Simulation summary

Nd2PdO4 (space group #139); r2SCAN meta-GGA; volume 14.2 Å³ per atom
Cs2Te2 (space group #55); r2SCAN meta-GGA; volume 45.9 Å³ per atom
FeCoGa4 (space group #139); r2SCAN meta-GGA; volume 15.1 Å³ per atom
InSnSb (space group P3m1); r²SCAN+rVV10; volume 28.8 Å³ per atom
AcN (actinium nitride) (space group #186); r²SCAN+rVV10; volume 24.6 Å³ per atom
Ba3IrO6 (space group C2/m); r2SCAN meta-GGA; volume 16.8 Å³ per atom
TlScZrSe5 (space group #63); r²SCAN+rVV10; volume 25.2 Å³ per atom
PbTi2O6 (space group #12); HSE06 hybrid DFT; volume 11.9 Å³ per atom
Nb2B3 (space group Cmcm); r²SCAN+rVV10; volume 10.0 Å³ per atom
Hg5O4Cl2 (space group #72); r2SCAN meta-GGA; volume 19.2 Å³ per atom; vs lab value: volume = 18.49 Å³/atom (diffraction)
Na3CuSe2 (space group R-3c); r²SCAN+rVV10; volume 24.4 Å³ per atom
PbZr2O2 (space group #139); r2SCAN meta-GGA; volume 16.3 Å³ per atom
Y4Al2O9 (space group P21/c); HSE06 hybrid DFT; volume 13.5 Å³ per atom; vs lab value: volume = 13.60 Å³/atom (293 K, diffraction)
Fe7Co2 (space group #164); rev-vdW-DF2; volume 11.3 Å³ per atom
Sc7GaAl24N32 (space group Cmm2); r²SCANh; volume 11.3 Å³ per atom
MnRu4Ga3 (space group #139); r2SCAN meta-GGA; volume 13.4 Å³ per atom